We ran r2SCAN meta-GGA on Sr$_{2}$(AsO$_{4}$)Cl [No. 64] and found that its mean atomic volume is 17.8 Å³ per atom. When HgZn$_{3}$Ga$_{2}$Al$_{2}$As$_{4}$S$_{4}$ [No. 1] is calculated with r2SCAN meta-GGA, the mean atomic volume is 21.9 Å³ per atom. When CsSiTe$_{2}$ [No. 121] is calculated with r2SCAN meta-GGA, the mean atomic volume is 54.1 Å³ per atom. We ran r2SCAN+rVV10 on Li$_{3}$MgBeAl$_{7}$Sb$_{4}$Te$_{8}$ [No. 1] and found that its mean atomic volume is 29.1 Å³ per atom. When Hg$_{3}$Bi [No. 123] is calculated with r2SCAN meta-GGA, the mean atomic volume is 29.8 Å³ per atom. When Tm [No. 225] is calculated with r2SCAN meta-GGA, the mean atomic volume is 30.1 Å³ per atom. When Tm (P63/mmc) is measured, the volume is 30.27 Å³/atom (diffraction). When Sb$_{4}$SiSe$_{4}$S$_{4}$ [No. 216] is calculated with r2SCAN+U, the mean atomic volume is 26.8 Å³ per atom. When Th$_{26}$N$_{27}$ [No. 225] is calculated with r2SCAN meta-GGA, the mean atomic volume is 17.6 Å³ per atom. When MgAlSbSe [No. 29] is calculated with r2SCAN+rVV10, the mean atomic volume is 27.7 Å³ per atom. When Ta$_{8}$WN$_{15}$ [No. 12] (ISPIN = 1) is calculated with r2SCAN meta-GGA, the mean atomic volume is 12.7 Å³ per atom. When Tl$_{3}$Ga$_{5}$O$_{12}$ [No. 230] is calculated with r2SCAN meta-GGA, the mean atomic volume is 11.7 Å³ per atom. We ran r2SCAN+U on Fe2AlV3O12 [Cmcm] and found that its mean atomic volume is 11.5 Å³ per atom.